Computed values

formula	space group	system	method	remark	result	measured
C54 TiGe2	Fddd	-0.75% biaxial strain in the (001) plane	DFT-PBEsol	-	electronic density of states near the Fermi level (within about 0.2 eV) 0.363 states/eV per atom; strain-induced change in total energy 1.767 meV/atom; average in-plane stress (tensile positive) -1.951 GPa	-
B2 VRu	Pm-3m, #221	+1% biaxial strain in the (001) plane	DFT (LDA)	-	D_calc 9.750 g/cm^3; mean nearest-neighbour distance 2.562 Å; shortest Ru nearest-neighbour distance 2.562 Å; d_max from Ru to its first coordination shell 2.562 Å; out-of-plane strain ε_⊥ for the (001) orientation -1.234 %	-
W2Ag	Fmmm, #69	-	EAM (force field)	-	bulk elastic modulus 203 GPa	-
GeTiO3	Pm-3m	-	DFT-PBE	-	ν_H 0.301; longitudinal wave speed c_L in a polycrystal 7.797 km s⁻¹; transverse wave speed c_T in a polycrystalline solid 4.163 km s⁻¹; elastic Debye temperature θ_D 609.8 K	-
rock-salt SnAs	Fm-3m	-	DFT-PBE	doubtful	electronic density of states near the Fermi level (within about 0.2 eV) 0.347 states/eV per atom	-
scheelite-type CaMoO4	I41/a	-1% biaxial strain in the (001) plane	DFT-PBEsol	-	mean atomic volume 12.6 Å³/atom	unstrained CaMoO4 (I41/a): volume = 12.99 Å³/atom (298 K, diffraction)
WTeMo2O12	Cm, #8	-1.5% biaxial strain in the (001) plane, other dimensions held	optB88-vdW	doubtful	directionally averaged hole effective mass (harmonic mean) 1.565 m_0	-
Zr2Ti2NbN5	C2/m, #12	-2% biaxial strain in the (001) plane	DFT (LDA)	-	electronic density of states near the Fermi level (within about 0.2 eV) 0.385 states/eV per atom	-
Ga2AlP3	I-4m2	-	DFT-PBEsol	-	calculated minimum direct band gap 1.665 eV	-
Fe3Co	Cmmm, #65	+1.5% uniaxial strain along [001], other dimensions held	MEAM (force field)	-	strain-induced change in total energy 2.744 meV/atom; uniaxial tensile stress (negative in compression) 4.973 GPa	-
Sn2GeMgO4	-	sheet, +0.8% uniaxial strain along a shortest lattice vector	r2SCAN+rVV10	doubtful	ionization potential (IP) 4.82 eV	-
Hf2ZrSiO8	Amm2, #38	on the lattice of Hf2ZrTiO8	DFT-PBE	-	directionally averaged hole effective mass (harmonic mean) 3.052 m_0	-
Li2NbSe2	P-4m2, #115	+0.8% biaxial strain in the (001) plane	DFT (r2SCAN)	-	mean atomic volume 20.6 Å³/atom	-
Ca3Cu2O4Cl2	I4/mmm, #139	-1% biaxial strain in the (001) plane	DFT-PBEsol	doubtful	electronic density of states near the Fermi level (within about 0.4 eV) 0.142 states/eV per atom	-
Mg2Cd3Hg3Te8	P222	-	DFT (r2SCAN)	-	formation energy from the elements -0.54 eV atom⁻¹	-
Te-I	-	-	PBE+D3(BJ)	-	unit-cell parameter a 4.308 Å; unit-cell edge length c 5.979 Å; D_calc 6.616 g/cm^3; mean nearest-neighbour distance 2.917 Å; shortest Te nearest-neighbour distance 2.917 Å; d_max from Te to its first coordination shell 2.917 Å	a = 4.45, c = 5.91 Å (hexagonal (trigonal symmetry)), density = 6.24 g/cm³ (hexagonal-rhombohedral, metallic)